Computed values

With DFT-LDA, we obtain for C2 N4 Si1 (Pn-3m) an average volume per atom of 21 Å³/atom.
Calculations on hafnium vanadium nickel germanide (HfVNi2Ge4) (P4mm) with DFT (r2SCAN) yield an average volume per atom of 15 Å³/atom.
Calculations on Al1 As3 Ga3 P1 (Pmm2) with PBEsol+D3 yield an average volume per atom of 22 Å³/atom.
With DFT (r2SCAN), we obtain for MnP-type nickel monogermanide (+1.6% (010) biaxial strain) an average volume per atom of 13 Å³/atom. Experimentally, unstrained NiGe (Pnma) has a volume of 13.40 Å³/atom (diffraction).
With rev-vdW-DF2, we obtain for Hf4SnPbAs6 (I-42m) an average volume per atom of 21 Å³/atom.
With DFT (PBEsol), we obtain for low cristobalite (silicon(IV) oxide) (+2% (110) biaxial strain) an average volume per atom of 15 Å³/atom. Experiment gives unstrained SiO2 (P41212) a volume of 14.36 Å³/atom (301 K, diffraction).
Calculations on KNO3 (R3m) with hybrid DFT (HSE06) yield an average volume per atom of 16 Å³/atom. When it is measured, the volume is 15.04 Å³/atom (123 K, diffraction).
Calculations on B5 In2 N6 P1 (R3m) with DFT (PBEsol) yield an average volume per atom of 9 Å³/atom.